Computed values

Crystal	Space group	Case	Functional	Remark	Result	observed
AsGeSe	-	two-dimensional crystal, +2% uniaxial strain in its plane, at right angles to a shortest lattice vector	SevenNet-l3i5 (machine-learned potential)	-	lowest optical phonon at the zone centre (negative if imaginary) 20.15 cm⁻¹	-
O8P4Zr7	P-1, triclinic	+1.5% uniaxial strain along [010]	PW91	-	theoretical band gap 0.61 eV	-
Ba3O9Ti2Zr	P4/mmm, tetragonal	-1.2% biaxial strain in the (001) plane	DFT-PBEsol	-	volume 13.1 Å³ per atom	-
SrBaF4	P4/mmm	-	DFT-PBE	-	shear modulus (Hill average) 26.98 GPa; Young's modulus (Hill average) 70.20 GPa; elastic constant C11 93.03 GPa; elastic constant C12 41.78 GPa; elastic constant C13 39.12 GPa	-
Au3Bi2Cu3	Amm2, orthorhombic	-	DFT (LDA)	-	density 13.99 g/cm³; mean distance to the nearest neighbour 2.659 Å; lattice constant a 4.172 Å; lattice constant b 5.614 Å; lattice constant c 12.15 Å; mean distance from the Bi site to its 12 nearest neighbours 3.102 Å	-
Co2RuSi6	P-3m1, trigonal	-	rSCAN	-	density of states within about 0.2 eV of the Fermi level 0.319 states/eV per atom	-
Cu4GeHgZr4	Cmmm, orthorhombic	-1% biaxial strain in the (010) plane	DFT-PBEsol	-	longest distance from Zr to its first shell of neighbours 3.267 Å; strain normal to the (010) plane 0.924 %	-
AlLa2O6Sc	P4/mmm, tetragonal	-	DFT (LDA)	doubtful: it includes the strain energy of another functional's geometry	energy of formation -3.65 eV per atom	-
hexagonal close-packed lithium	-	-	DFT-PBEsol	-	density of states within about 0.2 eV of the Fermi level 0.488 states/eV per atom; mean Fermi velocity 7.674 10⁵ m/s; Drude plasma energy (mean over directions) 6.589 eV; Drude plasma energy (in the basal plane) 6.586 eV; Drude plasma energy (along c) 6.595 eV; resistivity times mean free path, ρλ (mean over directions) 9.425 10⁻¹⁶ Ω m²	Li (Im-3m): plasma energy 6.4 eV (Drude fit to optical data), plasma energy 6.4 eV (by fitting optical data)
F3Fe2O	Cmcm, orthorhombic	+0.5% biaxial strain in the (001) plane	LDA+U	not the ground state	net moment 1.50 μB per atom	-
zinc-blende InSb	F-43m	-	PBE+D3(BJ)	-	volume 35.0 Å³ per atom	volume 33.85 Å³/atom (diffraction)
BaNi2P2	I4/mmm	on the lattice of BaIr2P2	revPBE	-	density of states within about 0.2 eV of the Fermi level 0.819 states/eV per atom	-
CoIrSi2	P2_1, monoclinic	-	PET-OMat-S (machine-learned potential)	without LO-TO splitting	top optical phonon 412 cm⁻¹	-
C3Hf2NTi2	R3m, rhombohedral	at 3 GPa	DFT-PBE	-	volume 11.1 Å³ per atom	-
Pb2TeS	Cm	-	DFT (LDA)	-	energy of formation -0.45 eV per atom	-
Co12MoNb3	P4/mmm, tetragonal	+1% biaxial strain in the (001) plane	SevenNet-0 (machine-learned potential)	-	volume 12.1 Å³ per atom	-
BaY2Zr	P-6m2, hexagonal	-	DFT-PBEsol	-	lattice constant a 3.530 Å; lattice constant c 11.80 Å; density 5.296 g/cm³; mean distance to the nearest neighbour 3.328 Å	-
ordered Sn0.5Ge0.125Si0.375	Pmm2, orthorhombic	-	DFT-r2SCAN	-	volume 27.5 Å³ per atom	-
ordered GaAs0.25Sb0.75	Amm2, orthorhombic	Amm2 order with 42% unlike pairs	DFT-PBE	-	theoretical band gap 0.00 eV	GaAs0.25Sb0.75 (alloy, F-43m): band gap 0.68 eV (polycrystal, 300 K, optical)
L10 FePt	P4/mmm, tetragonal	-	DFT-PBEsol	-	density of states within about 0.4 eV of the Fermi level 1.117 states/eV per atom; largest spin moment on one atom 2.878 μB	ordered moment 2.8 μB (for Fe, by neutron diffraction, on a bulk sample)
SnGe5N8	Pm	+1.8% shear strain between [001] and [010]	DFT-PBEsol	-	mean distance to the nearest neighbour 1.849 Å; shortest distance from Ge to its first shell of neighbours 1.804 Å; longest distance from Ge to its first shell of neighbours 1.894 Å	-
AuIn2	Fm-3m, cubic	-	DFT-PBEsol	-	volume 23.2 Å³ per atom	volume 22.91 Å³/atom (diffraction)
ordered Hf0.5Zr0.5N	P4/mmm, tetragonal	-	DFT-PBEsol	-	density of states within about 0.2 eV of the Fermi level 0.297 states/eV per atom	-
AuCu3-type YIn3	Pm-3m	-	DFT-r2SCAN	-	energy of formation -0.54 eV per atom	-